Calculated properties

formula & space group & case & theory & remark & result & expt. \\
\hline
In6AlP7 & I-4m2 & +3% biaxial strain in the (001) plane & MACE-MPA-0 (machine-learned potential) & - & strain energy 11.31 meV atom⁻¹; avg. in-plane stress (+ = tension) 2.310 GPa & - \\
TiCo & Pm-3m & - & GGA-PBEsol & not the ground state & average volume per atom 13 Å³/atom & - \\
CdZnSSe & Pmc21 & - & MACE-MPA-0 (machine-learned potential) & - & average volume per atom 25 Å³/atom & - \\
ordered MoS$_{0.75}$SeTe$_{0.25}$ & No. 156 & - & HSE03 & - & calculated minimum direct energy gap 0.863 eV & - \\
LaPb$_{2}$TaO$_{6}$ & No. 12 & - & GGA-PBEsol & - & minimum first-shell distance around O 1.976 Å; longest center-to-vertex distance in the O coordination polyhedron 2.016 Å & - \\
Cd$_{4}$TiCaSb$_{4}$ & P2/m, monoclinic & - & rSCAN & - & density of states within about 0.2 eV of the Fermi energy 0.132 states/eV per atom; spin polarization near the Fermi level 65.46 %; maximum spin magnetic moment on a single atom 1.427 μ_B & - \\
orthorhombic tridymite (silicon dioxide) & No. 20 & uniaxially strained by -2.4% along [100] & GGA-PBE & - & average volume per atom 15 Å³/atom & unstrained SiO2 (C2221): volume 15.08 Å³/atom (diffraction) \\
CuSnO$_{2}$ & No. 99 & -1.2% (001) biaxial strain & PBE+D3(BJ) & - & strain energy 2.647 meV atom⁻¹ & - \\
AlBAs$_{2}$ & No. 156 & - & PET-OMat-S+D3(BJ) (machine-learned potential) & - & heat of formation 0.0 eV per atom & - \\
Hf$_{4}$NbN$_{5}$ & No. 139 & +1.2% (100) biaxial strain & GGA-PBE & - & unit cell dimension c 22.92 Å; D$_{calc}$ 12.47 g/cc; mean nearest-neighbour (NN) spacing 2.244 Å; minimum first-shell distance around N 2.208 Å; longest center-to-vertex distance in the N coordination polyhedron 2.321 Å; strain component in the direction normal to (100) -0.833 % & - \\
Zr2PtNi & P4/mmm & - & WC & - & density of states within about 0.2 eV of the Fermi energy 1.117 states/eV per atom; avg. Fermi velocity v$_{F}$ 3.957 10⁵ m/s & - \\
ordered Sc$_{0.375}$In$_{0.25}$Al$_{0.375}$N & No. 12 & +2.25% [100]/[010] shear strain & GGA-PBEsol & - & mean nearest-neighbour (NN) spacing 2.106 Å; minimum first-shell distance around N 2.021 Å; longest center-to-vertex distance in the N coordination polyhedron 2.366 Å & - \\